Computed values

MoTa5C6 (C2/m) by r2SCAN → atomic volume 11.0 Å³ per atom
AlGaInP3 (P3m1), ε_biax = +1% in the (10-10) plane by PBEsol → atomic volume 22.2 Å³ per atom
ZrHfSr2O6 (P21/c) by MACE-MPA-0 (machine-learned potential) → atomic volume 14.1 Å³ per atom
TiHf3S8 (P-4m2) by PBE → atomic volume 19.9 Å³ per atom
delafossite RhCuO2, +1.6% [1-100] uniaxial strain by PBEsol → atomic volume 11.8 Å³ per atom; vs expt.: unstrained RhCuO2 (R-3m): volume 11.71 Å³/atom (diffraction)
LiBaGaP2 (I-4m2), -2% uniaxial strain along [001] by MACE-MPA-0 (machine-learned potential) → atomic volume 21.7 Å³ per atom
Pd4GeSi (C2/m), ε_biax = -3.6% in the (001) plane by MACE-MPA-0 (machine-learned potential) (remark: doubtful) → atomic volume 15.8 Å³ per atom
MoSnS2Se2 (P3m1), ε_biax = +1.6% in the (0001) plane by LDA → atomic volume 20.5 Å³ per atom
2H-InCuO2 by PET-OMAD-S (machine-learned potential) → atomic volume 13.7 Å³ per atom; vs expt.: InCuO2 (R-3m): volume 13.60 Å³/atom (diffraction)
tetrataenite (FeNi), at a pressure of 9 GPa by r2SCAN → atomic volume 10.7 Å³ per atom; vs expt.: FeNi (P4/mmm) at ambient pressure: volume 11.49 Å³/atom (diffraction)
Ta2O5 (Pmmn), ε_biax = +1.5% in the (100) plane by PBE → atomic volume 14.4 Å³ per atom; vs expt.: unstrained Ta2O5 (Pmmm): volume 12.73 Å³/atom (diffraction)
SiGe (P3m1) by PBE → atomic volume 21.9 Å³ per atom
PbLi2SiO4 (P3121) by PBEsol → atomic volume 11.6 Å³ per atom
SnK2CSiO7 (P21/m) by PBEsol → atomic volume 15.5 Å³ per atom
ilmenite TiCoO3, ε_biax = -1.5% in the (10-10) plane by MACE-MPA-0 (machine-learned potential) → atomic volume 10.5 Å³ per atom; vs expt.: unstrained TiCoO3 (R-3): volume 10.27 Å³/atom (diffraction)
VWHf2O8 (Cmmm), ε_biax = +2% in the (100) plane by CHGNet 0.3.0 (machine-learned potential) → atomic volume 12.4 Å³ per atom
AlBN2 (P-3m1), at a pressure of 1.5 GPa by PET-OMAD-S+D3(BJ) (machine-learned potential) → atomic volume 11.4 Å³ per atom
LiBO2 (P21/c), at a pressure of 2 GPa by PW91 → atomic volume 8.9 Å³ per atom; vs expt.: LiBO2 (P21/c) at ambient pressure: volume 9.26 Å³/atom (diffraction)
Al2GaAs2Sb (P3m1) by PET-OMAD-S (machine-learned potential) → atomic volume 24.9 Å³ per atom
Zn2SSe (P-4m2) by Stillinger-Weber (force field) → atomic volume 21.5 Å³ per atom
HgMgCa2N2I2 (Cmm2) by PBEsol+D3 → atomic volume 25.1 Å³ per atom
MoLaN3 (P4mm) by PET-OMat-S (machine-learned potential) → atomic volume 13.9 Å³ per atom
Sn5Ge2Si5 (P3m1) by PBE → atomic volume 27.6 Å³ per atom
Al2PSb (R3m), ε_biax = +0.5% in the (0001) plane by PBE → atomic volume 25.4 Å³ per atom